Formula  Space group  Case  Functional  Volume [Å³/atom]  measured
ordered Ga0.25Al0.75N  #156  (0001) biaxial strain, ε = +3%  PW91  11  -
gallium nitride  #194  under an applied pressure of 10 GPa  DFT (PBEsol)  11  GaN (P63mc) at ambient pressure: volume 11.52 Å³/atom (diffraction)
CoFe8Mn3  #155  -0.75% [1-100] uniaxial strain  DFT (PBEsol)  10  -
ε-titanium hydride  #139  (110) biaxial strain, ε = +0.5%  revPBE  7  unstrained TiH2 (I4/mmm): volume 7.25 Å³/atom (diffraction)
ReTaS2Te2  #187  -  rev-vdW-DF2  21  -
RuTi2TaO8  #47  -  DFT (PBEsol)  11  -
ordered AlAs0.25Sb0.75  #121  (001) biaxial strain, ε = +2.4%  SCAN  28  -
NiPtGe2  #31  (001) biaxial strain, ε = +0.5%  WC  15  -
ZrZnY2O6  #14  -  MACE-MPA-0+D3(BJ) (machine-learned potential)  13  -
ordered In0.75Ga0.25As0.5Sb0.5  #160  -  DFT-LDA  29  -
ordered PtIn1.5Al0.5  #65  -  PET-MAD-S 1.6 (machine-learned potential)  21  -
HgZnO2  P3m1  -  RPBE  16  -
InLu3N4  #139  -  r2SCAN meta-GGA  13  -
Al2CoIr  #225  -  r2SCAN meta-GGA  13  -
zinc tin nitride  #160  -  DFT (PBEsol)  14  -
lithium aluminate  #194  -  PET-OMAD-S (machine-learned potential)  10  LiAlO2 (P41212): volume 10.43 Å³/atom (345 K, diffraction)
CdHgZn2Se4  P3m1  -  Stillinger-Weber (force field)  25  -
hcp rhodium  #194  under an applied pressure of 6 GPa  GFN1-xTB (tight binding)  14  Rh (Fm-3m) at ambient pressure: volume 13.75 Å³/atom (diffraction)
Al4NiCoRu2  #166  +2.4% [0001] uniaxial strain  PET-OMat-S (machine-learned potential)  13  -
RhNiAl2  P4/mmm  +2.4% uniaxial strain along [001]  DFT (PBE)  13  -
CuRu2Ti  #123  -  PET-MAD-S 1.6 (machine-learned potential)  14  -
WAg3  I4/mmm  -  DFT (PBE)  17  -
δ-molybdenum mononitride  #186  P = 10 GPa, initial space group P63mc  PET-MAD-S 1.6 (machine-learned potential)  10  MoN (P63mc) at ambient pressure: volume 10.01 Å³/atom (diffraction)
GaSnTe2  P4/mmm  -  r2SCAN meta-GGA  29  -